Calculated properties

SnCl2F2 (space group I4/mmm) / G0W0@r2SCAN / bandgap calculated with G0W0 5.87 eV
defect chalcopyrite Ga₂CdSe₄ / G0W0@r2SCAN / bandgap calculated with G0W0 2.56 eV; vs measured: band gap = 2.43 eV
PbAsF₉ (space group #2) / G0W0@r2SCAN / bandgap calculated with G0W0 4.73 eV
AlGaSeS₂ (space group #166) / G0W0@r2SCAN / bandgap calculated with G0W0 2.98 eV
GaInHgS₄ (space group #82) / G0W0@r2SCAN / bandgap calculated with G0W0 2.66 eV; vs measured: GaInHgS4 (phase not stated): band gap = 2.41 eV (hexagonal)
NbO2Br (space group P21/m) / G0W0@r2SCAN / bandgap calculated with G0W0 3.40 eV
Bi₂SrO₆ (space group #162) / G0W0@r2SCAN / bandgap calculated with G0W0 3.12 eV; vs measured: optical gap = 2.0 eV (diffuse reflectance)
Al₂Ga₂SeS₅ (space group #7) / G0W0@r2SCAN / bandgap calculated with G0W0 3.64 eV
Ti₄ZrSr₅O₁₅ (space group #166) / G0W0@r2SCAN / bandgap calculated with G0W0 3.89 eV; vs measured: SrTi0.8Zr0.2O3 (alloy, Pm-3m): band gap = 3.19 eV (nanostructure, UV-visible absorption onset)
HgN₂O₆ (space group #68) / G0W0@r2SCAN / bandgap calculated with G0W0 3.84 eV
TiLiON (space group #164) / G0W0@r2SCAN / bandgap calculated with G0W0 2.36 eV
TiCd₂PbO₆ (space group #146) / G0W0@r2SCAN / bandgap calculated with G0W0 2.48 eV
Bi₂YO₄I (space group #123) / G0W0@r2SCAN / bandgap calculated with G0W0 2.73 eV
InF₃ (space group #167) / G0W0@r2SCAN / bandgap calculated with G0W0 8.50 eV; vs measured: band gap = 8.2 eV
Tl₂TeI₄ (space group #139) / G0W0@r2SCAN / bandgap calculated with G0W0 2.34 eV
AlInZnSe₄ (space group #82) / G0W0@r2SCAN / bandgap calculated with G0W0 2.98 eV
TlBiO₈N₂ (space group #24) / G0W0@r2SCAN / bandgap calculated with G0W0 3.07 eV
VBiO₄ (space group #60) / G0W0@r2SCAN / bandgap calculated with G0W0 3.94 eV
SnCdO₃ (space group #62) / G0W0@r2SCAN / bandgap calculated with G0W0 2.90 eV; vs measured: band gap = 3.0 eV (powder)
Sn2TeO7 (space group C2221) / G0W0@r2SCAN / bandgap calculated with G0W0 2.77 eV
InTlO₂Br₂ (space group #13) / G0W0@r2SCAN / bandgap calculated with G0W0 2.63 eV
NaAs₄O₆I (space group #191) / G0W0@r2SCAN / bandgap calculated with G0W0 4.62 eV
GaTl₅S₄ (space group #2) / G0W0@r2SCAN / bandgap calculated with G0W0 1.84 eV
MoO₃ (space group #40) / G0W0@r2SCAN / bandgap calculated with G0W0 3.02 eV; vs measured: MoO3 (Pnma): band gap = 2.9 eV